Computed values

Task: estimate the DFT-HSE06 result for Hf4IrAu in P4/mmm.
Answer: average volume per atom 20 Å³ per atom

Q: What does DFT-PBEsol give for tetragonal rubidium lithium vanadium oxide RbLi₂VO₄ in I4̄2m?
A: The average volume per atom is 13 Å³ per atom.

Task: estimate the DFT-r2SCAN result for trigonal strontium tin selenide SrSn₂Se₃ in P3̄m1.
Answer: average volume per atom 29 Å³ per atom

Task: estimate the PET-OMAD-S (machine-learned potential) result for trigonal strontium copper magnesium phosphide Sr₃Cu₂Mg₂P₄ in P3̄m1.
Answer: average volume per atom 21 Å³ per atom

Task: estimate the DFT-HSE06 result for tetragonal manganese boride Mn₂B in I4/mcm ((100) plane strained biaxially by -1%).
Answer: average volume per atom 8 Å³ per atom
As measured, unstrained Mn2B (I4/mcm) has a volume of 9.29 Å³/atom (diffraction).

Q: What does DFT-r2SCAN give for CaZrSn2O7 in C2?
A: The average volume per atom is 15 Å³ per atom.

Q: What does DFT-PBEsol give for rhombohedral scandium sodium telluride ScNaTe₂ in R3m?
A: The average volume per atom is 31 Å³ per atom.

Task: estimate the DFT-r2SCAN result for triclinic intermetallic VTa₂Nb₂ in P1̄.
Answer: average volume per atom 17 Å³ per atom

Task: estimate the MACE-MPA-0 (machine-learned potential) result for tetragonal calcium tungsten oxide CaWO₄ in I4₁/a (-2% uniaxial deformation along [001]).
Answer: average volume per atom 14 Å³ per atom
Measurements on unstrained CaWO4 (I41/a) find a volume of 13.03 Å³/atom (diffraction).

Task: estimate the DFT (LDA) result for rhombohedral lithium yttrium sulfide LiYS₂ in R3̄m.
Answer: average volume per atom 19 Å³ per atom

Task: estimate the DFT (LDA) result for orthorhombic lead tin sulfide Pb₂SnS₃ in Immm.
Answer: average volume per atom 24 Å³ per atom

Task: estimate the DFT (LDA) result for LaFe2Ge2 in I4/mmm (+1.6% uniaxial strain along [100]).
Answer: average volume per atom 16 Å³ per atom

Task: estimate the DFT-HSE06 result for triclinic Zn₂Cd₂SeS₃ in P1.
Answer: average volume per atom 23 Å³ per atom

Q: What does DFT-HSE06 give for eta-Mn₃N₂ (-0.8% uniaxial deformation along [001])?
A: The average volume per atom is 11 Å³ per atom.

Q: What does DFT-HSE06 give for chalcopyrite AgGaTe₂?
A: The average volume per atom is 31 Å³ per atom.
Experimentally, it has a volume of 29.51 Å³/atom (diffraction).

Q: What does PET-OMAD-S (machine-learned potential) give for tetragonal intermetallic TaNb₂Al in P4/mmm?
A: The average volume per atom is 17 Å³ per atom.

Task: estimate the DFT-PBEsol result for tetragonal intermetallic Zr₄AlSn in I422.
Answer: average volume per atom 21 Å³ per atom

Task: estimate the vdW-DF-C09 result for rhombohedral BaTiO₃.
Answer: average volume per atom 13 Å³ per atom
As measured, BaTiO3 (R3m) has a volume of 12.84 Å³/atom (diffraction).

Task: estimate the rev-vdW-DF2 result for trigonal zinc aluminum tin oxide ZnAl₂SnO₆ in P3̄m1 ((0001) plane strained biaxially by +1.6%).
Answer: average volume per atom 11 Å³ per atom

Q: What does r2SCAN+rVV10 give for rhombohedral BiAsSe₃ in R3m?
A: The average volume per atom is 26 Å³ per atom.

Q: What does DFT-HSE06 give for CdHg3SSeTe2 in Cm?
A: The average volume per atom is 31 Å³ per atom.

Task: estimate the r2SCAN+rVV10 result for 4H-SnS₂.
Answer: average volume per atom 23 Å³ per atom

Task: estimate the DFT-HSE06 result for monoclinic AlIn₃P₃Sb in Pm.
Answer: average volume per atom 26 Å³ per atom

Q: What does DFT-r2SCAN give for orthorhombic GaAl₃AsSb₃ in Amm2 (under an applied pressure of 2 GPa)?
A: The average volume per atom is 27 Å³ per atom.